{"formula": "monoclinic sodium silicide (NaSi)", "sg": "C2/c", "xc": "r2SCAN+rVV10", "volume per atom [Å3/atom]": 23.2, "measured": "volume = 24.23 Å³/atom (293 K, diffraction)"}
{"formula": "Ba2La2O5", "sg": "Pnma", "xc": "HSE", "computed lowest direct bandgap [eV]": 3.94, "volumetric mass density [g/cc]": 5.64, "energy above the convex hull of competing phases [meV atom⁻¹]": 56}
{"formula": "orthorhombic CrV5", "sg": "Cmmm", "xc": "r2SCAN+rVV10, for the best-conducting or the mean polarisation", "remark": "above a zero of ε1 at 1.65 eV that is too damped to count", "lowest plasmon energy ħω_p (highest-conductivity or averaged polarization) [eV]": 10.62}
{"formula": "monoclinic HfTeSe4", "sg": "P2/m", "xc": "HSE", "computed lowest direct bandgap [eV]": 1.22}
{"formula": "rhombohedral tin(II) telluride (SnTe)", "sg": "R3m", "xc": "r2SCAN+rVV10", "modulus of rigidity [GPa]": 24, "E [GPa]": 60, "measured": "SnTe (Fm-3m): shear modulus = 20.8 GPa (isotropic average of measured elastic constants), Young's modulus = 51.2 GPa (ultrasonic pulse echo)"}
{"formula": "monoclinic iron orthoniobate (FeNbO4)", "sg": "C2/m", "xc": "HSE", "HSE06 BTE mean free path Λ50 at 50% thermal conductivity accumulation at room temperature [nm]": 46.0, "HSE06-BTE ratio of four-phonon to total scattering for heat-conducting modes at room temperature [%]": 6.3, "κL/κL,bulk for a grain size of 50 nm (HSE06, 300 K) [%]": 53.3}
{"formula": "cubic ZrHf3BN3", "sg": "Pm-3m", "xc": "r²SCAN", "bulk modulus B0 [GPa]": 246}
{"formula": "tetragonal HgAg2SiSe4", "sg": "I-42m", "xc": "r2SCANh", "computed bandgap [eV]": 0.87}
{"formula": "BaZnO2", "sg": "P3121", "xc": "r²SCAN", "ε_inf": 3.88}
{"formula": "ZrTe4", "sg": "P21/m", "xc": "optB86b-vdW", "volumetric mass density [g/cc]": 6.08, "energy above the convex hull of competing phases [meV atom⁻¹]": 27}
{"formula": "tetragonal PdLi2H2", "sg": "I4/mmm", "xc": "r²SCAN", "volume per atom [Å3/atom]": 9.8}
{"formula": "orthorhombic GaHo2Se", "sg": "Cmcm", "xc": "r²SCAN", "modulus of rigidity [GPa]": 53, "E [GPa]": 130}
{"formula": "Mg2WO5", "sg": "Cmcm", "case": "(010) surface", "xc": "r²SCAN", "surface energy σ [J m-2]": 0.75}
{"formula": "Rb5CuO2S", "sg": "P4/mmm", "case": "plane: (1 0 0), donors: 25, acceptors: 25, bias: 0.3, share: 20, permittivity: 23.9", "xc": "HSE06's form (at 20% exact exchange) with spin-orbit coupling", "computed excess of the smallest direct bandgap over the fundamental bandgap [eV]": 0.02, "n-side electron DOS mass [mₑ]": 0.79}
{"formula": "monoclinic LiLaC2N4", "sg": "P21/m", "xc": "HSE06, with r2SCAN's spin-orbit correction", "computed energy gap of the photodiode's absorbing layer [eV]": 4.27}
{"formula": "galena (lead(II) sulfide)", "xc": "strained cells' levels (r2SCAN, without spin-orbit coupling)", "deformation potential constant E1 for electrons [eV]": 0.8}